Q: What does DFT-r2SCAN give for Ti3Mn2Au (P4/mmm)?
A: The maximum spin moment within an atomic sphere is 2.77 μ_B.

Task: estimate the DFT-r2SCAN result for tetragonal CePt<sub>2</sub>In<sub>7</sub> (I4/mmm).
Answer: maximum spin moment within an atomic sphere 0.97 μ_B
When it is measured, the ordered moment is 0.45 μB (for Ce, at 2 K, by neutron diffraction, on a single crystal).

Task: estimate the DFT-r2SCAN result for orthorhombic La<sub>3</sub>Mn<sub>2</sub>N<sub>5</sub> (Immm).
Answer: maximum spin moment within an atomic sphere 2.90 μ_B

Task: estimate the r²SCAN+rVV10 result for triclinic K<sub>2</sub>TlRuCl<sub>6</sub> (P-1).
Answer: maximum spin moment within an atomic sphere 0.71 μ_B